Simulation summary

DFT-LDA gives 1T-niobium ditelluride [P-3m1] a mean atomic volume of 24.9 A^3/atom. When NbTe2 (C2/m) is measured, the volume is 26.20 Å³/atom (diffraction). r2SCAN meta-GGA predicts that a sheet of TaTeSe (+2.4% uniaxial strain in its plane, at right angles to a shortest lattice vector) has an E_vac − E_F of 5.20 eV. PBE+U predicts that triclinic BaCa4O15V5 [P1] has a ΔH_f of -2.87 eV atom⁻¹. HSE06 hybrid DFT predicts that trigonal Ba3CaMn4O12 [P-3m1] (remark: not the ground state) has a maximum local spin moment of 3.018 μB. PET-OMat-S (machine-learned potential) predicts that monoclinic NiS2Se2Ti2 [Cm] has a mean atomic volume of 17.3 A^3/atom. DFT (PBEsol) gives trigonal AuInPdSn [P3m1] a frequency of the lowest Γ-point optical mode (negative values denote imaginary frequencies) of 83.62 1/cm. GFN1-xTB (tight binding) gives orthorhombic boron nitride [Fmm2] an average electron effective mass of 0.95 m₀. DFT (PBE) predicts that monoclinic B3Co4 [C2/c] has a ΔH_f of -0.27 eV atom⁻¹. revPBE+SOC gives a 2D form of Sb2Se2Te a calculated band gap of 0.59 eV. DFT (PBE) predicts that Pb2ZrTiO6 [I4mm] (+0.8% uniaxial strain along [001]) has a mean atomic volume of 14.2 A^3/atom. PET-OMat-S (machine-learned potential) predicts that orthorhombic NbO8TaW2 [Cmm2] (remark: doubtful: it relaxed to a cell whose proportions differ from the given one's by over 8%) has a mean atomic volume of 12.6 A^3/atom. DFT (PBE) gives cubic yttrium nitride [Fm-3m] (on the lattice of ScN) a Voigt–Reuss–Hill shear modulus of 187.8 GPa, a polycrystalline Young's modulus (Hill) of 486.8 GPa, a c11 of 856.5 GPa, a c12 of 167.3 GPa, a c44 of 122.1 GPa and a ν_H of 0.296. PBE+D3(BJ) predicts that WTiMo2Se8 [Pm] has a ΔH_f of -0.62 eV atom⁻¹. DFT (PBEsol) gives rutile vanadium dioxide (+3% uniaxial strain along [100]) a mean atomic volume of 9.7 A^3/atom. As measured, unstrained VO2 (P42/mnm) has a volume of 9.77 Å³/atom (diffraction). DFT-LDA predicts that Cd2ZrTiO4S2 [I4mm] (remark: doubtful) has an average electronic part of the relative permittivity of 7.456. DFT (PBEsol) predicts that rhombohedral Al2As5Ga5P2 [R3m] has a calculated direct band gap of 0.864 eV.